crystal	symmetry	case	theory	remark	result	expt.
tetragonal BaYMn2O5	P4/mmm, tetragonal	uniaxially strained by -2.4% along [001]	DFT (PBEsol)	not the ground state	lattice constant a 3.875 Å; lattice constant c 7.206 Å; density 6.387 g/cm³; mean distance to the nearest neighbour 2.091 Å; shortest distance from Mn to its first shell of neighbours 1.946 Å; longest distance from Mn to its first shell of neighbours 2.006 Å	-
rhombohedral Ta5W2C7	R-3m, rhombohedral	-	r2SCAN meta-GGA	-	lattice constant a 3.137 Å; lattice constant c 53.73 Å; density 14.76 g/cm³; mean distance to the nearest neighbour 2.205 Å; shortest distance from W to its first shell of neighbours 2.161 Å; longest distance from W to its first shell of neighbours 2.232 Å	-
tetragonal GaBBi2	P-4m2, tetragonal	under 4 GPa	DFT (PBE)	-	lattice constant a 4.093 Å; lattice constant c 6.015 Å; density 8.213 g/cm³; mean distance to the nearest neighbour 2.485 Å; mean distance from the Bi site to its 4 nearest neighbours 2.545 Å	-
orthorhombic WSiC2	Pmn21, orthorhombic	biaxial ε_∥ = +2.25%, (010) plane	DFT (PBEsol)	-	lattice constant a 3.153 Å; lattice constant b 6.503 Å; lattice constant c 4.591 Å; density 8.325 g/cm³; mean distance to the nearest neighbour 1.930 Å; shortest distance from C to its first shell of neighbours 1.899 Å	-
trigonal Ru2RhPt	P3m1, trigonal	uniaxially strained by -2.4% along [1-100]	DFT (PBEsol)	-	lattice constant a 2.660 Å; lattice constant c 17.57 Å; density 15.19 g/cm³; mean distance to the nearest neighbour 2.624 Å; shortest distance from Ru to its first shell of neighbours 2.584 Å; longest distance from Ru to its first shell of neighbours 2.744 Å	-
orthorhombic Ru11Pt	Pmm2, orthorhombic	-	r2SCAN meta-GGA	-	lattice constant a 2.709 Å; lattice constant b 12.86 Å; lattice constant c 4.696 Å; density 13.27 g/cm³; mean distance to the nearest neighbour 2.625 Å; shortest distance from Pt to its first shell of neighbours 2.689 Å	-
Hf2NbMoN4	P-6m2	+0.5% biaxial strain in the (0001) plane	DFT (PBEsol)	-	lattice constant a 3.014 Å; lattice constant c 10.95 Å; density 11.61 g/cm³; mean distance to the nearest neighbour 2.199 Å; shortest distance from Nb to its first shell of neighbours 2.194 Å; longest distance from Nb to its first shell of neighbours 2.194 Å	-
L12 MnPt3	Pm-3m, cubic	ferromagnetic configuration	DFT (PBEsol)	-	lattice constant a 3.876 Å; density 18.25 g/cm³; mean distance to the nearest neighbour 2.741 Å	MnPt3 (Pm-3m): a = 3.897 Å (diffraction)
hexagonal HfO2	P6422, hexagonal	under 1 GPa	DFT (PBE)	doubtful: the cell's symmetry or starting geometry may have kept it from a lower structure	lattice constant a 6.138 Å; lattice constant c 6.763 Å; density 4.751 g/cm³; mean distance to the nearest neighbour 1.944 Å; shortest distance from Hf to its first shell of neighbours 1.944 Å; longest distance from Hf to its first shell of neighbours 1.944 Å	HfO2 (phase not stated) at ambient pressure: density = 10.108 g/cm³ (X-ray diffraction)
tetragonal TiNiSi2	P4/mmm, tetragonal	biaxial ε_∥ = -1%, (001) plane	DFT (PBEsol)	-	lattice constant a 3.739 Å; lattice constant c 3.531 Å; density 5.475 g/cm³; mean distance to the nearest neighbour 2.571 Å; shortest distance from Si to its first shell of neighbours 2.571 Å; longest distance from Si to its first shell of neighbours 2.644 Å	-
β-Ta	P42/mnm	+1% biaxial strain in the (001) plane	DFT (PBE)	-	lattice constant a 10.35 Å; lattice constant c 5.287 Å; density 15.93 g/cm³; mean distance to the nearest neighbour 2.744 Å; shortest distance from Ta to its first shell of neighbours 2.639 Å; longest distance from Ta to its first shell of neighbours 3.394 Å	unstrained Ta (β, P42/mnm): a = 10.194, c = 5.313 Å, density = 16.326 g/cm³
Ba2CdGeO5	Pmm2	-	r2SCAN meta-GGA	-	lattice constant a 4.068 Å; lattice constant b 8.458 Å; lattice constant c 4.413 Å; density 5.902 g/cm³; mean distance to the nearest neighbour 2.115 Å	-
orthorhombic ordered Si0.5Ge0.125Sn0.375	Cmm2, orthorhombic	biaxial ε_∥ = +0.8%, (001) plane	r2SCAN meta-GGA	-	lattice constant a 8.304 Å; lattice constant b 8.413 Å; lattice constant c 5.893 Å; density 4.365 g/cm³; mean distance to the nearest neighbour 2.498 Å; shortest distance from Ge to its first shell of neighbours 2.465 Å	-
monoclinic LaYTa2O8	P2, monoclinic	biaxial ε_∥ = +1.6%, (001) plane	DFT (PBE)	-	lattice constant a 5.325 Å; lattice constant b 5.761 Å; lattice constant c 5.366 Å; density 7.285 g/cm³; mean distance to the nearest neighbour 2.010 Å; shortest distance from Ta to its first shell of neighbours 1.892 Å	-
EuGeN2	P3m1	-1% biaxial strain in the (0001) plane	DFT (PBEsol)	-	lattice constant a 3.438 Å; lattice constant c 5.942 Å; density 6.895 g/cm³; mean distance to the nearest neighbour 1.983 Å; shortest distance from Eu to its first shell of neighbours 2.253 Å; longest distance from Eu to its first shell of neighbours 2.499 Å	-
ZrMoN2	P-3m1	-	DFT (PBE)	-	lattice constant a 2.970 Å; lattice constant c 5.848 Å; density 7.997 g/cm³; mean distance to the nearest neighbour 2.229 Å; shortest distance from Zr to its first shell of neighbours 2.306 Å; longest distance from Zr to its first shell of neighbours 2.306 Å	-